Simulation summary

With N12-SX, we obtain for Na2YLaTe4 in P2/m a theoretical min. direct gap of 1.888 eV and a hole conductivity effective mass (directional harmonic mean) of 0.381 m_e.
Calculations on monoclinic C$_{26}$H$_{12}$Br$_4$GaS$_{14}$ in P2$_1$/m with r²SCAN+D3(BJ) yield a density of states within about 0.4 eV of the Fermi energy of 0.054 states/eV per atom.
With GGA-PBEsol, we obtain for monoclinic Fe$_2$Te$_3$O$_{12}$ in P2$_1$/c (remark: not the ground state) a formation enthalpy of -0.82 eV/atom.
Calculations on monoclinic Al$_6$Fe$_6$Cu$_3$Mn in C2 (-0.5% biaxial strain in the (010) plane) with GGA-PBEsol yield a density of states within about 0.4 eV of the Fermi energy of 0.976 states/eV per atom, a spin polarisation of the electronic states near the Fermi level of -2.89 %, a max. atomic spin moment m$_s$ of 1.949 Bohr magnetons, a strain energy of 0.702 meV per atom and a half-trace of the in-plane stress tensor (compression negative) of -2.025 GPa.
Calculations on monoclinic C$_6$H$_6$N$_2$OSe$_2$ in P2$_1$ (on the lattice of C6H6N2OS2) with rVV10 (remark: doubtful) yield an effective mass of electrons of 3.84 m_e.
With HSE, we obtain for Zr3TiSe8 in Cmmm a cell volume per atom of 25.5 Å³/atom.
Calculations on triclinic C$_{11}$H$_{24}$Cl$_6$Ga$_2$Te$_2$ in P-1 with HSE06+D3 yield an effective mass of electrons of 2.15 m_e.
With SevenNet-0 (machine-learned potential), we obtain for FePtPd3Cu3 in Pmm2 a formation enthalpy of -0.08 eV/atom.
With PBEsol+DMFT, we obtain for tetragonal AlFeLa$_2$O$_6$ in P4/mmm a theoretical bandgap energy of 1.86 eV.
With r²SCAN+D4, we obtain for monoclinic C$_{12}$H$_6$N$_2$O$_2$S in P2$_1$/c (at 6 GPa) a hole conductivity effective mass (directional harmonic mean) of 1.862 m_e.
Calculations on triclinic C$_{10}$H$_{14}$O$_4$Pt in P-1 (at 1.5 GPa) with HSE yield an effective mass of electrons of 2.20 m_e.
With r²SCAN, we obtain for hexagonal AuCaAs in P-6m2 a unit-cell edge length a of 4.362 Å, a unit-cell parameter c of 4.148 Å, a theoretical density of 7.580 g/cm3, an avg. NN distance r$_{NN}$ of 2.766 Å, a shortest Au nearest-neighbour distance of 2.518 Å and a longest center-to-vertex distance in the Au coordination polyhedron of 2.518 Å.
Calculations on MgHfNi4 in F-43m with SevenNet-l3i5 (machine-learned potential) yield a softest optical mode frequency at q = 0 (negative if unstable) of 106.9 1/cm.
Calculations on tetragonal MnMgSi in P4/nmm (+2.4% uniaxial strain along [001]) with r²SCAN (remark: doubtful) yield a local orbital moment on the most magnetic species of 0.020 Bohr magnetons, a strain energy of 4.229 meV per atom and a uniaxial normal stress (compression negative) of 3.461 GPa.
With r²SCAN, we obtain for cubic LuAgRb$_2$F$_6$ in Fm-3m a cell volume per atom of 18.4 Å³/atom.
With GGA-PBEsol, we obtain for hexagonal PbIr in P6$_3$/mmc a density of states within about 0.2 eV of the Fermi energy of 0.489 states/eV per atom, a mean Fermi velocity ⟨v$_F$⟩ of 6.164 10⁵ m/s, a Hill shear modulus of 49.64 GPa, a Hill Young's modulus E$_H$ of 133.9 GPa, a second-order elastic constant C$_{11}$ of 175.7 GPa and a second-order elastic constant C$_{12}$ of 117.5 GPa.
With EAM (force field), we obtain for cubic MgNi$_7$ in Fm-3m (+0.5% biaxial strain in the (001) plane) a strain energy of 0.196 meV per atom and a half-trace of the in-plane stress tensor (compression negative) of 0.484 GPa.
Calculations on B20 PtAl in P213 (-2.4% uniaxial strain along [001]) with r²SCAN yield a theoretical bandgap energy of 0.00 eV. As measured, unstrained PtAl (P213) has a band gap of 0 eV (a metal, no gap).
Calculations on AlAuF6 in R-3 with r²SCAN yield a theoretical density of 5.846 g/cm3, an avg. NN distance r$_{NN}$ of 1.848 Å and a unit-cell edge length a of 4.930 Å.
With HSE, we obtain for KNaPH in P3m1 a unit-cell edge length a of 4.974 Å, a unit-cell parameter c of 4.336 Å, a theoretical density of 1.681 g/cm3, an avg. NN distance r$_{NN}$ of 2.181 Å, a shortest Na nearest-neighbour distance of 2.872 Å and a longest center-to-vertex distance in the Na coordination polyhedron of 2.872 Å.
With GGA-PBEsol, we obtain for EuMgBi2 in I4/mmm a total magnetic moment per atom of 1.71 μB per atom.
Calculations on tetragonal GaInAsSb in P4/mmm with DFT-LDA yield a cell volume per atom of 22.4 Å³/atom.
With r²SCAN, we obtain for orthorhombic Zn$_5$NiSc$_6$ in Immm a theoretical density of 5.038 g/cm3, an avg. NN distance r$_{NN}$ of 2.817 Å, a unit-cell edge length a of 4.670 Å, a unit-cell parameter b of 6.616 Å, a unit-cell parameter c of 13.98 Å and a Ni-site bond length averaged over the 8 nearest neighbours of 2.799 Å.
Calculations on D022 Al$_3$Nb (+2% biaxial strain in the (110) plane, other dimensions held) with LDA (VWN) yield a density of states within about 0.2 eV of the Fermi energy of 0.173 states/eV per atom and a mean Fermi velocity ⟨v$_F$⟩ of 2.822 10⁵ m/s.
Calculations on triclinic C$_{30}$H$_{32}$N$_2$O$_2$ in P-1 (at 2 GPa) with PET-MAD-S 1.6+D3(BJ) (machine-learned potential) (remark: without LO-TO splitting) yield a maximum zone-center phonon frequency (no LO-TO splitting) of 3198 1/cm.
Calculations on chalcopyrite ZnSiP2 in I-42d (+1.6% biaxial strain in the (001) plane) with TASK yield an effective mass of electrons of 0.37 m_e. When unstrained ZnSiP2 (I-42d) is measured, the electron mass is 0.11 m_e.
Calculations on triclinic Zr$_2$HfS$_5$Te in P1 (-2% biaxial strain in the (001) plane) with CHGNet 0.3.0+D3(BJ) (machine-learned potential) yield a cell volume per atom of 23.0 Å³/atom.
Calculations on rhombohedral SnSc$_2$MgO$_6$ in R3 with DFT-LDA yield a cell volume per atom of 11.3 Å³/atom.
Calculations on BaZnMnO4 in Fmm2 with GGA-PBEsol (remark: doubtful: it relaxed to a cell whose proportions differ from the given one's by over 8%) yield a formation enthalpy of -1.77 eV/atom.
Calculations on monoclinic BiAuBaS$_3$ in P2$_1$/m with r²SCAN yield a formation enthalpy of -0.99 eV/atom.
Calculations on triclinic C$_6$H$_{12}$Cl$_2$HgN$_4$S$_3$ in P-1 with BEEF-vdW yield a theoretical bandgap energy of 2.24 eV.
Calculations on tetragonal CuPtCo$_2$ in P4mm with DFT-LDA yield a cell volume per atom of 11.6 Å³/atom.